r²SCAN run on Sc2Ni3Si in R-3m finished: formation energy = -0.71 eV per atom
HSE06 run on MgNb2O6 in Pbcn finished: formation energy = -2.83 eV per atom; vs experiment: formation enthalpy -2576 kJ/mol (powder, DSC heat of reaction of MgO with Nb2O5)
r²SCAN run on orthorhombic B2Rh2Sr in No. 70 finished: formation energy = -0.65 eV per atom
HSE06 run on orthorhombic Ba3MoN4 in No. 61 finished: formation energy = -0.90 eV per atom
r2SCANh run on triclinic MoN4Sc3 in No. 2 finished: formation energy = -1.80 eV per atom
HSEsol run on orthorhombic GeLi2Te4Tl2 in No. 42 finished: formation energy = -0.52 eV per atom
r²SCAN run on YCuSb2 in P4/nmm finished: formation energy = -0.70 eV per atom
r²SCAN run on tetragonal Ba2IrO4 in No. 139 finished: formation energy = -2.13 eV per atom
HSE06 run on tetragonal CZTS in No. 121 finished: formation energy = -0.59 eV per atom; vs experiment: Cu2ZnSnS4 (I-4): formation enthalpy -468 kJ/mol (at 298 K, by reaction calorimetry from simple sulphides)
r²SCAN run on Mg2Co2In in P4/mbm finished: formation energy = 0.08 eV per atom
r²SCAN run on alpha-magnesium orthosilicate finished: formation energy = -3.09 eV per atom; vs experiment: formation enthalpy -2170.4 kJ/mol (forsterite, 298.15 K)
r2SCANh run on orthorhombic ruthenium ditelluride finished: formation energy = -0.49 eV per atom; vs experiment: RuTe2 (pyrite type, Pa-3): formation enthalpy -179 kJ/mol, or -0.618 eV/atom (298 K)
HSEsol run on monoclinic Br3PZn3 in No. 6 finished: formation energy = -0.77 eV per atom
r²SCAN run on monoclinic CsInS2 in No. 15 finished: formation energy = -1.20 eV per atom
r²SCAN run on cubic Ba4Bi4In in No. 218 finished: formation energy = -0.99 eV per atom
HSE06 run on trigonal O4Y2 in No. 164 finished: formation energy = -2.97 eV per atom